Simulation summary

Compound, Symmetry, System, measured, Functional, Remark, Result
InGaO3, I4/mcm, at 9 GPa, InGaO3 (P63/mmc) at ambient pressure: volume = 11.42 Å³/atom (diffraction), PET-MAD-S 1.6 (machine-learned potential), -, V/N 10 Å^3/atom
Tl4Ga4Se6TeS, #38, -, -, DFT (PBEsol), -, hole eff. mass (directional harmonic avg.) 0.700 m0
Ge3Sn3N8, #9, -, -, DFT (PBE), -, mean distance d_avg of the 4 nearest atoms from the Sn site 2.050 Å
rutile MgF2, #136, -, volume = 10.88 Å³/atom (diffraction), WC, -, V/N 11 Å^3/atom
TiW, #11, +1.5% biaxial strain parallel to (001), -, DFT (PBEsol), -, softest optical mode frequency at q = 0 (negative if unstable) 129.4 cm-1
K2NaAlF6, #225, +1% biaxial strain parallel to (111), unstrained K2NaAlF6 (Fm-3m): volume = 13.36 Å³/atom (diffraction), DFT (PBE), -, V/N 14 Å^3/atom
SiO2, P6322, +1.5% biaxial strain in the (11-20) plane, -, DFT (PBE), -, strain energy 4.028 meV per atom; average in-plane stress (tensile positive) 2.648 GPa
TeMoO6, #123, -, -, DFT (PBE), doubtful, density of states N(E) averaged over approximately EF ± 0.2 eV 0.118 states/eV per atom
tetragonal BaTiO3, P4mm, -, "smallest direct gap = 3.05 eV (tetragonal, single crystal, 298 K, from k^2 extrapolation, optical absorption edge)", hybrid DFT (HSE06), -, calculated minimum direct energy gap 3.601 eV
NiCu, Cmmm, -, -, SevenNet-l3i5 (machine-learned potential), -, ΔE (vs. P4/mmm phase) 24.06 meV per atom
FeCo2Si6, P-3m1, -1% uniaxial strain along [0001], -, DFT (PBEsol), -, density of states N(E) averaged over approximately EF ± 0.2 eV 0.516 states/eV per atom; strain energy 0.835 meV per atom; σ_uniaxial (tensile > 0) -1.943 GPa
NiZn2O3, #8, -, -, SevenNet-l3i5 (machine-learned potential), not the ground state, V/N 12 Å^3/atom
YSc3GaN5, #107, -, -, DFT (PBEsol), without LO-TO splitting, highest Γ-point phonon frequency 736 cm-1
Ga, #64, -, -, DFT (PBE), doubtful, Fermi-surface average of vF 7.245 10⁵ m/s
PdMnSbBi, #156, -, -, DFT (PBEsol), -, V/N 21 Å^3/atom
PbSe, #63, "ε_[100] = -1.2%, uniaxial", -, GFN1-xTB (tight binding), doubtful: it relaxed to a cell whose proportions differ from the given one's by over 8%, softest optical mode frequency at q = 0 (negative if unstable) 20.98 cm-1
AlB3N3As, P3m1, -, -, GFN1-xTB (tight binding), -, V/N 11 Å^3/atom
Hf3Zr3CN5, #8, "+3% strain along the [100] axis, no transverse cell relaxation", -, DFT (PBE), -, calculated band gap 0.0 eV
InBiF4, #65, -, -, DFT (r2SCAN), -, V/N 21 Å^3/atom
SnSiO4, #4, -1% biaxial strain parallel to (010), -, PET-MAD-S 1.6 (machine-learned potential), -, strain energy 0.538 meV per atom; average in-plane stress (tensile positive) -0.598 GPa
Hf4AuAgAl6, #12, -, -, DFT (PBEsol), -, V/N 17 Å^3/atom
BaSrPbZrO6, #216, -, -, DFT (PBEsol), -, mass density 6.915 g/cm^3; mean NN distance 2.254 Å; cell length a 8.410 Å; mean distance d_avg of the 6 nearest atoms from the Pb site 2.141 Å
RbSr3AsSe2, P4/mmm, -, -, AM05, -, V/N 36 Å^3/atom
In2AlP2As, Imm2, -3% uniaxial strain along [010], -, DFT (PBE), -, hole eff. mass (directional harmonic avg.) 0.193 m0; strain energy 6.890 meV per atom; σ_uniaxial (tensile > 0) -2.914 GPa